Computed values

When CuHV2O6 [R3, rhombohedral] is calculated with vdW-DF-C09, the atomic volume is 9.1 Å³ per atom. We ran DFT-PBEsol on K3Na3Cu6As4 [Cm, monoclinic] and found that its atomic volume is 21.6 Å³ per atom. We ran DFT (r2SCAN) on rock-salt VC [Fm-3m] and found that its atomic volume is 8.9 Å³ per atom. Measurements on it find a volume of 9.14 Å³/atom (diffraction). We ran DFT (r2SCAN) on LaAgO3 [R-3c, rhombohedral] (started as R-3c) and found that its atomic volume is 13.5 Å³ per atom. When Sn2FeNbO6 [P4/mmm] is calculated with PET-OMat-S (machine-learned potential), the atomic volume is 13.1 Å³ per atom. When Ag12Sn3Sb [Pmm2, orthorhombic] (+1.6% uniaxial strain along [001]) is calculated with PET-OMat-S (machine-learned potential), the atomic volume is 19.6 Å³ per atom. When α-GaN is calculated with DFT (r2SCAN), the atomic volume is 11.4 Å³ per atom. Experiment gives it a volume of 11.52 Å³/atom (diffraction). We ran DFT-PBE on HfZr4N5 [I4/m] (+2.4% biaxial strain in the (100) plane) and found that its atomic volume is 12.5 Å³ per atom. We ran DFT (r2SCAN) on hexagonal CdS and found that its atomic volume is 25.5 Å³ per atom. As measured, it has a volume of 25.12 Å³/atom (diffraction). When NbCu [P-6m2] is calculated with DFT-PBEsol, the atomic volume is 14.8 Å³ per atom. When Sr6CN2Te [P4/mmm, tetragonal] (at 1.5 GPa) is calculated with DFT-PBEsol, the atomic volume is 24.6 Å³ per atom. We ran revTPSS on YAl2Ge2 [P-3m1, trigonal] and found that its atomic volume is 20.5 Å³ per atom. As measured, YAl2Ge2 (P-3m1) has a volume of 20.52 Å³/atom (diffraction). We ran SevenNet-l3i5 (machine-learned potential) on WMoC [I-4m2, tetragonal] (+1.6% uniaxial strain along [110]) and found that its atomic volume is 12.7 Å³ per atom. When Bi [P4/nmm, tetragonal] (at 1.5 GPa) is calculated with DFT (r2SCAN) (remark: doubtful), the atomic volume is 33.6 Å³ per atom. When Bi (R-3m) at ambient pressure is measured, the volume is 35.38 Å³/atom (diffraction). We ran DFT (LDA) on rutile SnO2 (+1.6% biaxial strain in the (001) plane) and found that its atomic volume is 12.0 Å³ per atom. Experimentally, unstrained SnO2 (P42/mnm) has a volume of 11.92 Å³/atom (diffraction). We ran MACE-MPA-0 (machine-learned potential) on Mg3Zn4O7 [R3m, rhombohedral] (R3m order with 29% unlike pairs) and found that its atomic volume is 12.3 Å³ per atom. We ran PET-MAD-S 1.6 (machine-learned potential) on Ta2Se8I [I422] and found that its atomic volume is 27.8 Å³ per atom. We ran DFT-PBE on Fe [Fm-3m, cubic] (-0.8% biaxial strain in the (001) plane) (remark: doubtful) and found that its atomic volume is 10.3 Å³ per atom. Measurements on unstrained Fe (Im-3m) find a volume of 11.64 Å³/atom (10 K, diffraction). When MgS [F-43m] is calculated with DFT-PBE, the atomic volume is 23.1 Å³ per atom. When MgS (Fm-3m) is measured, the volume is 17.61 Å³/atom (diffraction). When Ga4PAs2Sb [R3m] is calculated with GFN1-xTB (tight binding), the atomic volume is 24.8 Å³ per atom. We ran RPBE on zincblende BeS [F-43m, cubic] and found that its atomic volume is 15.0 Å³ per atom. We ran DFT-PBEsol on Li4AuInSn2 [R-3m, rhombohedral] and found that its atomic volume is 17.5 Å³ per atom. When chalcopyrite ZnSnP2 [I-42d] (+0.8% biaxial strain in the (100) plane) is calculated with PET-OMAD-S+D3(BJ) (machine-learned potential), the atomic volume is 21.8 Å³ per atom. When TaGeSi [Pmc21] is calculated with DFT-PBEsol, the atomic volume is 15.8 Å³ per atom.